DFT results

PBEsol predicts that the Sr-Pd-Au compound SrPd₂Au₄ [I4/mmm] (remark: without LO-TO splitting) has a maximum zone-center phonon frequency (no LO-TO splitting) of 218 cm-1.

PET-MAD-S 1.6 (machine-learned potential) predicts that lanthanum gold cadmium antimonide (LaAuCdSb₂) [P3m1] (using the LaAuZnSb₂ cell parameters) (remark: without LO-TO splitting) has a maximum zone-center phonon frequency (no LO-TO splitting) of 176 cm-1.

MACE-MPA-0 (machine-learned potential) gives Mg2TiAl [P4/mmm] (remark: without LO-TO splitting) a maximum zone-center phonon frequency (no LO-TO splitting) of 301 cm-1.

LDA predicts that PbAt₂ [P6₃mc] (under uniaxial strain of -1.2% in the [112̄0] direction) (remark: without LO-TO splitting) has a maximum zone-center phonon frequency (no LO-TO splitting) of 116 cm-1.

r2SCAN gives Hg₂SnSiSb₄ [I4̄] (remark: without LO-TO splitting) a maximum zone-center phonon frequency (no LO-TO splitting) of 314 cm-1.

PET-MAD-S 1.6 (machine-learned potential) gives SrNb₂O₆ (strontium metaniobate) [C2/m] (remark: without LO-TO splitting) a maximum zone-center phonon frequency (no LO-TO splitting) of 839 cm-1.

HSE03 predicts that calcium lanthanum telluride (CaLa₂Te₃) [P3̄m1] (+5.4% shear deformation between [0001] and [11̄00]) (remark: without LO-TO splitting) has a maximum zone-center phonon frequency (no LO-TO splitting) of 200 cm-1.

BEEF-vdW gives the Pd-Ag-Zn compound Pd₂AgZn [Fm3̄m] (at a pressure of 12 GPa) (remark: without LO-TO splitting) a maximum zone-center phonon frequency (no LO-TO splitting) of 214 cm-1.

PET-MAD-S 1.6 (machine-learned potential) gives tin zirconium chloride (SnZrCl₆) [R3̄] (under uniaxial strain of -0.8% in the [0001] direction) (remark: without LO-TO splitting) a maximum zone-center phonon frequency (no LO-TO splitting) of 323 cm-1.

PBEsol gives CrB-type scandium monosilicide [Cmcm] (remark: without LO-TO splitting) a maximum zone-center phonon frequency (no LO-TO splitting) of 398 cm-1.

PBEsol gives the Zr-Pt-Pd-Al compound Zr₃PtPd₂Al₃ [P6̄2m] (remark: without LO-TO splitting) a maximum zone-center phonon frequency (no LO-TO splitting) of 332 cm-1.

HSE06 predicts that hafnium zirconium nitride (Hf₂ZrN) [Immm] (remark: without LO-TO splitting) has a maximum zone-center phonon frequency (no LO-TO splitting) of 570 cm-1.

PBEsol gives Ba4BiAsO8 [Cmmm] (on the lattice of Ba4BiSbO8) (remark: without LO-TO splitting) a maximum zone-center phonon frequency (no LO-TO splitting) of 580 cm-1.

PET-OMAD-S (machine-learned potential) predicts that Mg2CuAlSe4 [I-42m] (-3% biaxial strain in the (100) plane) (remark: without LO-TO splitting) has a maximum zone-center phonon frequency (no LO-TO splitting) of 352 cm-1.

PET-OMAD-S (machine-learned potential) predicts that the Ba-Ag-Zn-Ga compound BaAgZn₂Ga [Imm2] (at a pressure of 1 GPa) (remark: without LO-TO splitting) has a maximum zone-center phonon frequency (no LO-TO splitting) of 181 cm-1.

PET-OMAD-S+D3(BJ) (machine-learned potential) predicts that BBr3 [P63/m] (remark: without LO-TO splitting) has a maximum zone-center phonon frequency (no LO-TO splitting) of 794 cm-1.

r2SCAN predicts that BePbPAs [I2₁2₁2₁] (remark: without LO-TO splitting) has a maximum zone-center phonon frequency (no LO-TO splitting) of 542 cm-1.

MEAM (force field) gives the Mo-Pd compound MoPd₄ [I4/m] (remark: without LO-TO splitting) a maximum zone-center phonon frequency (no LO-TO splitting) of 224 cm-1.

HSE06 gives SrCu2Sn2 [C2/m] (+1% uniaxial strain along [001]) (remark: without LO-TO splitting) a maximum zone-center phonon frequency (no LO-TO splitting) of 194 cm-1.

PBEsol+D3(BJ) gives BaSnSb₂O₈ [P3̄m1] (remark: without LO-TO splitting) a maximum zone-center phonon frequency (no LO-TO splitting) of 896 cm-1.

MACE-MPA-0 (machine-learned potential) gives VSe (vanadium monoselenide) [P6₃/mmc] (under uniaxial strain of -2% in the [0001] direction) (remark: not the ground state; without LO-TO splitting) a maximum zone-center phonon frequency (no LO-TO splitting) of 208 cm-1.

r2SCAN gives Hg3ZnS2Te2 [Pmm2] (on the lattice of Cd3ZnS2Te2) (remark: without LO-TO splitting) a maximum zone-center phonon frequency (no LO-TO splitting) of 256 cm-1.

LDA+SOC predicts that beta-HgS [F-43m] (+3% biaxial strain in the (001) plane) (remark: without LO-TO splitting) has a maximum zone-center phonon frequency (no LO-TO splitting) of 186 cm-1. Experiment gives HgS (F-43m) a highest zone-centre phonon of 177 cm⁻¹ (film, optical spectra).

r2SCAN predicts that Cu₂CdPbS₂Se₂ [C2] (+2.4% shear deformation between [010] and [100]) (remark: without LO-TO splitting) has a maximum zone-center phonon frequency (no LO-TO splitting) of 280 cm-1.